Computed values

We ran HSEsol on K3CdB5O10 (P21/c) (remark: it relaxed far from the starting structure) and found that its mean atomic volume is 14.0 Å3/atom. As measured, it has a volume of 13.75 Å³/atom (296 K, diffraction).
When BaHgS2 (Pmc21) is calculated with PBE+D3, the computed smallest direct gap is 1.23 eV.
We ran LDA on zinc blende mercury selenide and found that its unit-cell edge length a is 6.063 Å. In experiments on HgSe (F-43m), a = 6.07 Å (zinc blende, 300 K).
When BaCuSeF (P4/nmm) is calculated with PBE+D3, the E_f is -2.05 eV per atom.
We ran PBE0 on TlAsSe2 (P21/c) (on the r2SCAN+rVV10 structure) (remark: it relaxed far from the starting structure) and found that its computed smallest direct gap is 2.06 eV.
When fcc silver is calculated with PBE0, the B0 is 89 GPa. Experimentally, Ag (Fm-3m) has a bulk modulus of 100.7 GPa (fcc).
When c-boron nitride is calculated with revPBE, the unit-cell edge length a is 3.639 Å. In experiments on it, a = 3.62 Å (cubic).
We ran BLYP on cubic Laves phase SmRh2 and found that its mean atomic volume is 19.3 Å3/atom. As measured, it has a volume of 17.61 Å³/atom (diffraction).